Calculated properties

rhombohedral B₄C (R3̄m, #166); HSEsol; a: 5.599 Å; lattice parameter c: 12.010 Å; vs experiment: a = 5.6, c = 12.12 Å
InPS₄ (I4̄, #82); revPBE+D3; a: 5.493 Å; lattice parameter c: 9.105 Å; vs experiment: a = 5.6, c = 9.02 Å (structure determination)
LaNiC₂ (Amm2, #38); r2SCAN+D4; a: 3.993 Å; lattice parameter b: 4.528 Å; lattice parameter c: 6.101 Å; vs experiment: a = 3.96, b = 4.564, c = 6.203 Å (orthorhombic Amm2, powder XRD, on the paper's own axes)
cubic Cu₃N; LAK; a: 3.859 Å; vs experiment: a = 3.807 Å (ReO3 type)
alpha-Ti₃AlC₂; OFR2; a: 3.062 Å; lattice parameter c: 18.557 Å; vs experiment: a = 3.062, c = 18.544 Å (powder XRD)
MnP-type CrAs; PBE+D3; a: 5.468 Å; lattice parameter b: 3.560 Å; lattice parameter c: 6.028 Å; vs experiment: a = 5.741, b = 3.486, c = 6.222 Å (diffraction, on the paper's own axes)
Tl₄Nb₂S₁₁ (P1̄, #2); r²SCAN; a: 7.956 Å; lattice parameter b: 9.016 Å; lattice parameter c: 13.331 Å; angle between the b and c axes: 72.24 deg; unit-cell angle β: 89.03 deg; unit-cell parameter γ: 85.35 deg
α-MnMoO₄ (C2/m, #12); r2SCAN+D3 (remark: D3 may have made this false); a: 10.442 Å; lattice parameter b: 9.429 Å; lattice parameter c: 7.121 Å; unit-cell angle β: 106.94 deg; vs experiment: a = 10.469, b = 9.516, c = 7.143 Å (single crystal, single-crystal X-ray diffraction, on the paper's own axes)